crystal  functional  ΔE$_f$ [eV per atom]  observed
Ni3Ti-type ZrPd$_3$  OFR2  -0.85  formation enthalpy -337.6 kJ/mol (powder, direct synthesis calorimetry)